DFT results

| crystal | symmetry | system | functional | remark | average volume per atom [A^3/atom] | measured |
|---|---|---|---|---|---|---|
| Ca2ZrTiO6 | Pmm2 | - | MACE-MPA-0 (machine-learned potential) | - | 14.3 | - |
| N2SbTh2 | I4/mmm | - | r2SCAN+SOC | - | 22.7 | volume = 22.25 Å³/atom (diffraction) |
| Ag2Al9Cu | P4/mmm | +2.4% biaxial strain in the (001) plane | PBE | - | 16.8 | - |
| HfZrVO6 | P3m1 | - | PW91 | - | 10.4 | - |
| rock-salt ScSb | Fm-3m | - | PBE | - | 25.4 | volume = 25.05 Å³/atom (diffraction) |
| BaSrTi2O6 | Amm2 | - | rigid-ion Morse (force field) | doubtful | 12.5 | - |
| CoGeV | P63/mmc | - | PBE | - | 12.6 | - |
| GeO4Sn | Cmmm | +2.4% uniaxial strain along [010] | PBE+D3 | - | 11.4 | - |
| CSi7 | R3m | - | PBEsol | - | 17.5 | - |
| KLaO6Ti2 | Pmm2 | +1.2% uniaxial strain along [001] | PET-OMAD-S (machine-learned potential) | - | 12.1 | - |
| Ti2SiO6 | C2 | -2% uniaxial strain along [001] | rigid-ion Morse (force field) | - | 16.2 | - |
| AlNb2TaW4 | P4/mmm | - | PBE | - | 16.8 | - |